Computed values

TASK predicts that Ag3HgVO4 [R3m] has a theoretical E_gap of 3.13 eV.
DFT-HSE06 gives SrPtO2 [Pmmm] a theoretical E_gap of 2.38 eV.
In the lab, CuInSe1.5S0.5 (alloy, I-42d) shows a band gap of 1.1 eV (film, 295 K, optical transmission). DFT-r2SCAN predicts that ordered CuInSe1.5S0.5 [C2] has a theoretical E_gap of 0.14 eV.
G0W0 with spin-orbit coupling predicts that ordered BeSn0.5Si0.5P2 [I-4] has a theoretical E_gap of 1.86 eV.
DFT-r2SCAN predicts that Zn2PdO3 [P-4m2] has a theoretical E_gap of 0.08 eV.
Measurements on P2O5 (amorphous) find an optical gap of 8.6 eV (UV absorption edge). PBE0 predicts that diphosphorus pentoxide (P2O5) [C2/c] has a theoretical E_gap of 7.58 eV.
G0W0 with spin-orbit coupling predicts that PtHfS4 [P-3m1] has a theoretical E_gap of 1.56 eV.
r²SCAN+rVV10 predicts that Ta2Ir2InSb [P-4m2] has a theoretical E_gap of 0.72 eV.
DD-r²SCANH with spin-orbit coupling predicts that ordered Hf0.25Zr0.5Ti0.25O2 [P2_1] has a theoretical E_gap of 4.57 eV.
r²SCAN+rVV10 predicts that In3SnO6 [P-1] has a theoretical E_gap of 0.28 eV.
DFT-HSE06 predicts that Pb2Si3O6(TeO3)2 [P2_13] has a theoretical E_gap of 5.01 eV.
r²SCAN+rVV10 predicts that BiScO4 [P-42_1m] has a theoretical E_gap of 0.92 eV.
DD-RSH-CAM with spin-orbit coupling predicts that CaY2O4 [Fd-3m] has a theoretical E_gap of 7.36 eV.
DFT-HSE06 predicts that Mg2FeH6 [Fm-3m] has a theoretical E_gap of 4.25 eV.
DFT-HSE06 gives ordered CsSn0.5Ge0.5Te2 [C2] a theoretical E_gap of 0.62 eV.
DFT-HSE06 gives CdInPS [Pmn2_1] a theoretical E_gap of 1.59 eV.
DFT-HSE06 predicts that SmLu3O6 [Ia-3] (remark: 4f levels left out) has a theoretical E_gap of 5.38 eV.
HSEsol predicts that Rb4LiSn8TeBr19 [P2] has a theoretical E_gap of 1.93 eV.
r²SCANh gives strontium cyanamide (SrCN2) [C2/m] a theoretical E_gap of 4.83 eV.
HSE06+D3 predicts that CsZnInAs2 [Pnma] has a theoretical E_gap of 0.81 eV.
DFT-HSE06 gives MgGaSiAs3 [P222_1] a theoretical E_gap of 1.81 eV.
r²SCAN+rVV10 predicts that ScZr2Te2 [I4mm] has a theoretical E_gap of 0.00 eV.
r²SCAN+rVV10 gives ordered MgBe4Se4.5S0.5 [P-4m2] a theoretical E_gap of 2.74 eV.
In the lab, Bi2O2(TeO3) (Aem2) shows a band gap of 3.21 eV. DD-r²SCANH with spin-orbit coupling gives Bi2O2(TeO3) [Aem2] a theoretical E_gap of 3.63 eV.
DFT-r2SCAN predicts that PbBi2ThSi3O12 [P2_13] has a theoretical E_gap of 4.82 eV.
DFT-HSE06 gives Ba3Sc2S6 [R-3c] a theoretical E_gap of 2.84 eV.
DFT-r2SCAN predicts that GeSb2Te [R-3m] has a theoretical E_gap of 0.13 eV.
DFT-HSE06 predicts that AuScO2 [R-3m] has a theoretical E_gap of 2.95 eV.
GW (G₀W₀@r²SCAN) predicts that BeB2C4 [Cm] has a theoretical E_gap of 0.51 eV.
DFT-HSE06 gives marcasite lithium superoxide a theoretical E_gap of 2.25 eV.
DFT-HSE06 predicts that SrPbSe2 [R-3m] has a theoretical E_gap of 2.11 eV.
DFT-r2SCAN gives K2RuSn4 [I4/mcm] a theoretical E_gap of 0.00 eV.